| crystal | symmetry | case | functional | volume [Å³ per atom] | experimental value |
|---|---|---|---|---|---|
| monoclinic H2 Mg1 O4 Si1 | Pm | - | r2SCAN+rVV10 | 7.2 | - |
| orthorhombic Au1 Br1 F1 | Ibam | - | r2SCAN+rVV10 | 21.4 | - |
| TaWOs3Ir3 | P63/mmc | - | r²SCAN | 14.7 | - |
| cubic lanthanum cobalt manganite | - | - | PBE | 11.4 | - |
| triclinic Mn3 Na1 O6 | P1 | - | PBE | 11.3 | - |
| ilmenite-type manganese titanate | - | - | r²SCAN | 10.7 | volume = 10.89 Å³/atom (diffraction) |
| trigonal C2 K1 Na1 Pd1 | P-3m1 | - | r2SCAN+rVV10 | 20.9 | - |
| tetragonal Ge2 Pd2 Rb1 | I4/mmm | - | r²SCAN | 24.4 | - |
| AuScO2 | P63/mmc | - | r²SCAN | 13.8 | - |
| rhombohedral Co<sub>3</sub>TeO<sub>6</sub> (tricobalt tellurate) | R3 | - | r2SCAN+U+rVV10 | 10.7 | Co3TeO6 (C2/c): volume = 11.28 Å³/atom (292 K, diffraction) |
| tetragonal Cu1 F4 Rb1 | I4/mcm | without spin polarization | r²SCAN | 17.1 | - |
| hexagonal Br1 La1 Se1 | P-62m | - | PBE | 27.6 | - |
| orthorhombic Ga2 N4 Sr3 | Pnna | - | HSE06 | 16.1 | - |
| orthorhombic B1 C4 Sc3 | Immm | - | r²SCAN | 10.4 | - |
| B7PO12 | P1 | - | PBE | 32.2 | - |
| cubic Ag1 Ca1 Cd1 Mg1 | F-43m | - | r²SCAN | 22.8 | - |